First-principles data

hexagonal WO3 in P6/mmm, +0.8% uniaxial strain along [0001] by GGA-PBEsol → atomic volume 15 Å3/atom; vs measured: unstrained WO3 (P6/mmm): volume 14.99 Å³/atom (diffraction)
orthorhombic Al1 N8 Sc4 Y3 in Pmmm by r2SCAN+D3(BJ) (remark: without LO-TO splitting) → highest Γ-point phonon frequency 705 cm⁻¹
monoclinic Al4 As1 P1 Sb2 in Pm by r²SCAN → calculated direct band gap 1.081 eV
Ag2InAlSe4 in Aem2 by MACE-MPA-0 (machine-learned potential) → S-wave velocity of the polycrystalline material 1.518 km s⁻¹, Debye temperature (elastic) 169.1 K